DFT results

* monoclinic Sc2V2O7 (010) surface in C2/m, 8.9 Å thick: r²SCAN maximum local spin moment 0.821 μB
* monoclinic In2MnZr2S6 in C2/m: PBEsol (remark: not the ground state; doubtful: the moment doesn't fit the electron count, so bands are partly filled on this k-mesh) maximum local spin moment 4.107 μB
* rhombohedral PdBi2MnO6 in R3: MS-B86bl (remark: not the ground state; doubtful: the moment doesn't fit the electron count, so bands are partly filled on this k-mesh) maximum local spin moment 2.872 μB
* rhombohedral Rb2AuCl in R-3m, Se-on-Cl substitution (Se_Cl), 1 out of 7: r²SCAN (remark: doubtful: two programs disagree under PBEsol) maximum local spin moment 0.817 μB
* tavorite LiCoSO4F: LDA maximum local spin moment 2.570 μB
* double perovskite Ca2CoTeO6 (010) surface, 5.6 Å thick: HSE06 maximum local spin moment 2.822 μB
* SrFeO2Cl in C2/m, (110) surface, 10.8 Å film: r²SCAN (remark: not the ground state) maximum local spin moment 3.914 μB
* tetragonal Tl2MnSnTe4 (100) surface in I-42m, 12.6 Å thick: r²SCAN (remark: not the ground state) maximum local spin moment 4.535 μB
* rhombohedral GdTlSe2 (11-20) surface in R-3m, 8.3 Å thick: HSEsol maximum local spin moment 6.900 μB
* tetragonal Li2CrF6 in P42/mnm: LDA+U maximum local spin moment 1.931 μB
* rhombohedral sodium hydrosulfide in R3m, P-on-S substitution (P_S), 1 out of 12: r²SCAN (remark: doubtful) maximum local spin moment 0.112 μB
* Cs2LiFeCl6 in Fm-3m, (110) surface, 7.1 Å film: HSE12s (remark: not the ground state) maximum local spin moment 4.212 μB
* monoclinic Sr2CuP2O8 in C2/m: PBEsol (remark: not the ground state) maximum local spin moment 0.623 μB
* tetragonal uranium oxyselenide (100) surface in P4/nmm, 3.8 Å thick: r²SCAN maximum local spin moment 2.067 μB
* rhombohedral PdNiF6 in R-3: BEEF-vdW maximum local spin moment 1.595 μB
* Cs2AgFeCl6 in Fm-3m: r²SCAN (remark: not the ground state) maximum local spin moment 4.035 μB; vs measured: ordered moment = 3.5 μB (for Fe, 1.5 K, neutron powder diffraction)